First-principles data

Calculations on Ge5Sn3C6 [Cm] with r2SCAN yield a formation energy of 0.70 eV/atom.
Calculations on SnSe$_2$ [I4/mcm] with HSE06 yield an average volume per atom of 25.7 A^3/atom. In experiments on SnSe2 (P-3m1), the volume is 25.73 Å³/atom (diffraction).
With GW (G0W0 from r²SCAN), we obtain for CdB2PbO6 [R-3] a calculated band gap of 2.83 eV.
With rVV10, we obtain for InGeS3 [P-31m] an average volume per atom of 23.2 A^3/atom.
Calculations on Cd5OSe4 [I-4m2] with HSE06 yield a calculated direct band gap of 1.204 eV.
With MACE-MPA-0 (machine-learned potential), we obtain for Ti$_3$S [R$\bar{3}$c] a softest optical mode frequency at q = 0 (negative if unstable) of 76.51 cm-1.
With r2SCAN, we obtain for CuAu-ordered CuAlSe$_2$ [P$\bar{4}$m2] an average volume per atom of 21.6 A^3/atom. In the lab, CuAlSe2 (I-42d) shows a volume of 21.54 Å³/atom (diffraction).
With r2SCAN, we obtain for NaAlPb2O6 [R3] (remark: without LO-TO splitting) an ω$_{max}$(Γ) of 626 cm-1.
Calculations on ordered In$_{0.75}$Ga$_{0.25}$Se$_{0.25}$S$_{0.75}$ [Pm] with PET-OMat-S (machine-learned potential) yield an average volume per atom of 27.3 A^3/atom.
Calculations on Ni$_9$FeSn$_2$ [Immm] with PET-OMat-S (machine-learned potential) yield a B$_0$ of 168 GPa.
Calculations on Cd$_2$Zn$_4$S$_2$TeSe$_3$ [C2] with SevenNet-l3i5+D3(BJ) (machine-learned potential) yield a Hill-averaged shear modulus G$_H$ of 16.30 GPa, a Hill-averaged Young's modulus of 44.75 GPa, a Poisson's ratio ν$_H$ in the Hill approximation of 0.373, a longitudinal wave speed c$_L$ in a polycrystal of 3.937 km s⁻¹, a polycrystalline transverse sound velocity of 1.771 km s⁻¹ and an elastic Debye temperature θ$_D$ of 205.1 K.
Calculations on Zr$_3$ScIn$_2$Al$_2$ [I4mm] with MS-B86bl yield an average volume per atom of 20.7 A^3/atom.
With M08-HX, we obtain for Cd$_4$Hg$_2$STe$_5$ [P3m1] ((0001)-plane biaxial strain: +2%, cell clamped out of plane) a calculated direct band gap of 2.518 eV.
With PBEsol, we obtain for MgZnHg2S4 [I-42m] a formation energy of -0.65 eV/atom.
With PET-OMAD-S (machine-learned potential), we obtain for B33 ZrAl (remark: without LO-TO splitting) an ω$_{max}$(Γ) of 381 cm-1.
Calculations on ordered In$_{0.75}$Ga$_{0.25}$Se$_{0.75}$S$_{0.25}$ [Cm] (+0.5% uniaxial strain parallel to [001]) with HSE06+D3(BJ) (remark: without LO-TO splitting) yield an ω$_{max}$(Γ) of 297 cm-1.
With LDA, we obtain for SiP [C2/m] a calculated direct band gap of 0.943 eV. As measured, SiP (Cmc21) has a band gap of 1.71 eV.
With r²SCAN+D3(BJ), we obtain for AsOF [Pna2$_1$] (+2% uniaxial strain parallel to [001]) an a-axis length of 5.923 Å, a length of lattice vector b of 7.740 Å, a unit cell dimension c of 4.413 Å, a crystallographic density D$_x$ of 3.609 g/cm³, an avg. NN distance r$_{NN}$ of 1.769 Å and a minimum distance from O to its nearest neighbors of 1.773 Å.
Calculations on D023 Pd$_3$In (-1% equibiaxial strain in (100)) with PBEsol (remark: without LO-TO splitting) yield an ω$_{max}$(Γ) of 214 cm-1.
Calculations on Zn$_2$PSe$_4$ [I$\bar{4}$2m] with MS1 yield a calculated band gap of 0.00 eV.
With PBEsol, we obtain for Ge$_5$Si$_2$C [Cmm2] (under 16 GPa pressure) an average volume per atom of 16.4 A^3/atom.
With HSE06, we obtain for LiMgCuSn [F$\bar{4}$3m] a Poisson's ratio ν$_H$ in the Hill approximation of 0.271, a longitudinal wave speed c$_L$ in a polycrystal of 4.404 km s⁻¹, a polycrystalline transverse sound velocity of 2.470 km s⁻¹ and an elastic Debye temperature θ$_D$ of 319.6 K.
With HSE06, we obtain for Ti4TaPd3 [P4/mmm] a DOS near E$_F$ (about ±0.2 eV) of 0.783 states/eV per atom.
Calculations on NaCuS [P-6m2] with PBEsol (remark: doubtful: two programs disagree under PBEsol) yield a κ$_l$,avg (300 K) of 3.104 W/mK and a phonon thermal conductivity perpendicular to the c-axis at 300 K of 3.951 W/mK.